First-principles data

A (010) film of Ga (about 12 Å thick, with Hg for the outermost Ga) was studied in PBE+D3(BJ), where its density of states within about 0.2 eV of the Fermi energy equals 0.556 states/eV per atom.

Experiment gives Fe2O3 (R-3c) a mean surface energy of 1.357 J/m². The (0001) surface plane of iron oxide Fe2O3 (R-3c) (4.4 Å film) was studied in PET-OMat-S (machine-learned potential), where its E_surf equals 1.19 J/m².

A neutral missing sodium atom (v_Na) in a sheet of sodium titanium tungsten oxide NaTiWO4 (28-atom cell) was studied in DFT-PBEsol (remark: doubtful: the average over energy may be far from the value at the Fermi level itself, and can even change the other way), where its spin polarization near the Fermi level equals 32.94 %.

C1 N1 Ti2(10-10) (R-3m) (3.5 Å film) was studied in DFT-PBEsol, where its E_surf equals 3.01 J/m².

As1 Ge1 P1 Zn1 (I2_12_12_1) was studied in DFT-PBE (remark: doubtful), where its orientationally averaged electronic relative permittivity εr,∞ equals 14.59 and its zero-frequency electronic refractive index (directional average) equals 3.820.

Within DFT-r2SCAN, C14 HfAl2 (P63/mmc) is found to have a volume of 17.0 Å^3/atom.

Pb3S2Se (I4/mmm) was studied in MACE-MPA-0 (machine-learned potential), where its volume equals 28.3 Å^3/atom.

When Ir (Fm-3m) is measured, the volume is 14.15 Å³/atom (diffraction). Within DFT-r2SCAN, fcc Ir (Fm-3m) is found to have a volume of 14.3 Å^3/atom.

the yttrium scandium indium nitride YScIn2N4 (Pmm2) was studied in DFT-r2SCAN, where its electron effective mass equals 0.24 mₑ.

Within SevenNet-0+D3(BJ) (machine-learned potential), the (0001) surface plane of sodium molybdenum sulfide NaMo3S3 (P6_3/m) (11.1 Å film) is found to have an E_surf of 1.24 J/m².

When the (111) surface of BaF2 (Fm-3m) is measured, the surface energy is 0.28 J/m² ((111) face, extrapolated to 0 K, cleavage or contact angle). cubic BaF2(111) (Fm-3m) (3.6 Å film) was studied in DFT (LDA) (remark: doubtful: it includes the strain energy of another functional's geometry), where its E_surf equals 0.46 J/m².

Within HSE06@PBE, Se1 Te1 Zn2(11-20) (P3m1) (4.2 Å film) is found to have a VBM depth below vacuum of 6.41 eV.

C1 K4 Se1 Zn1(11-20) (R3m) (8.3 Å film) was studied in DFT-PBE (remark: doubtful), where its E_vac − EF equals 2.35 eV.

Within DFT-PBEsol, beta-Si3N4(0001) (P6_3/m) (4.4 Å film) is found to have a VBM depth below vacuum of 5.89 eV.

Within DFT-PBE, the (010) surface of Ge2N2O (Cmc21) (11.7 Å film) is found to have an E_surf of 1.44 J/m².

Within rev-vdW-DF2, a neutral molybdenum antisite on the selenium site (Mo_Se) (site 1 of 3) in Mo2 Se3 Te1 (P3m1) (24-atom cell) is found to have a total spin magnetic moment of the cell of 2 Bohr magnetons and a highest spin magnetic moment among all atomic sites of 1.424 Bohr magnetons.

Within B3LYP, the gallium aluminum antimonide GaAl2Sb3 (P3m1) is found to have a calculated maximum gap around the Fermi energy of 1.561 eV and a calculated energy separation between the highest filled and lowest empty states of 1.561 eV.

Within PET-OMAD-S (machine-learned potential), a gallium-for-germanium substitution (Ga_Ge) (next to 5 Si, 2 Ta and 3 W) in Ge2 Si2 Ta1 W1 (Amm2) (1 in 12) is found to have a substitution energy E_sub of 0.14 eV.

A two-dimensional structure of Hf1 S2 Se2 Zr1 (P2/m) (2 layers) was studied in DFT (LDA), where its electron affinity χ equals 5.59 eV.

Within DFT-PBEsol, a silver-for-copper substitution (Ag_Cu) in barium copper arsenide BaCu2As2 (I4/mmm) (1 in 10) is found to have an a-axis lattice constant of 4.252 Å, a length of lattice vector c of 11.20 Å, an average distance from the impurity site to the 4 nearest atoms of 2.614 Å and a volumetric strain based on volume per atom of 0.791 %.

the zinc tin oxide ZnSn2O5 (Cmcm) was studied in DFT-PBE, where its calculated VBM–CBM gap equals 0.86 eV.

the niobium tungsten chromium nitride NbWCr2N2 (P4mm) was studied in DFT-PBE, where its a-axis lattice constant equals 2.999 Å, its length of lattice vector c equals 7.327 Å, its density equals 10.30 g/cm3, its mean distance to the closest neighbouring atom equals 2.064 Å and its shortest nearest-neighbor distance equals 1.988 Å.

the iron nickel boride FeNiB (Fmmm) was studied in DFT-PBEsol, where its density of states within about 0.2 eV of the Fermi energy equals 0.844 states/eV per atom, its spin polarization near the Fermi level equals -6.73 % and its highest spin magnetic moment among all atomic sites equals 1.616 Bohr magnetons.

Within MACE-MPA-0+D3(BJ) (machine-learned potential), PbSnO2 (P4/nmm) is found to have a volume of 19.5 Å^3/atom.